Formula, Symmetry, Case, Method, Remark, Result, experimental value
LiInCl4, R-3m, at 6 gigapascals, GGA-PBE, without LO-TO splitting, highest phonon wavenumber at q = 0 (without LO–TO splitting) 428 1/cm, -
simple cubic elemental silicon, -, -2% (111) biaxial strain, r2SCAN+D3(BJ), -, calculated Eg 0.00 eV, unstrained Si (α): band gap 1.1 eV
Pb5CdTe6, C2/m, -, GGA-PBE, -, lowest optical phonon frequency at Γ (imaginary shown as negative) 28.81 1/cm, -
Y2ZnO4, R3m, -4.5% (11-20) biaxial strain, PET-OMat-S (machine-learned potential), -, V/N 14.2 Å3/atom, -
Ge2BiSbSe5, R3m, -, rev-vdW-DF2, -, D_calc 6.112 g cm⁻³; avg. NN distance rNN 2.771 Å; length of lattice vector a 4.016 Å; c-axis length 50.82 Å; mean first-shell distance at the Se site 2.886 Å, -
NaAuH2O2, Pm, -, GGA-PBE, -, electronic DOS in a window of about ±0.2 eV centered on the Fermi energy 0.109 states/eV per atom, -
CrPSe4, -, "2D form, biaxially strained in plane by +1.5%", HSE, -, IP 6.07 eV, -
CdPbO2, -, "sheet, +1% biaxial strain in its plane", MS2, -, harmonic mean of the directional hole effective masses 0.547 mₑ, -
MnNiAgGe, F-43m, -, GGA-PBEsol, -, electronic DOS in a window of about ±0.2 eV centered on the Fermi energy 0.465 states/eV per atom; Fermi velocity averaged over the Fermi surface 4.700 10⁵ m/s; spin polarization around the Fermi energy 1.11 %; largest single-site spin moment (m_max) 3.607 Bohr magnetons, -
rock-salt zirconium(III) nitride, -, +3% [001] uniaxial strain, GGA-PBEsol, -, V/N 12.0 Å3/atom, unstrained ZrN (Fm-3m): volume 11.99 Å³/atom (diffraction)
AuPd3In4, P3m1, -, MACE-MPA-0 (machine-learned potential), -, heat of formation -0.20 eV/atom, -
YVCu2Si4, P4mm, -, GGA-PBEsol, -, electronic DOS in a window of about ±0.2 eV centered on the Fermi energy 0.377 states/eV per atom, -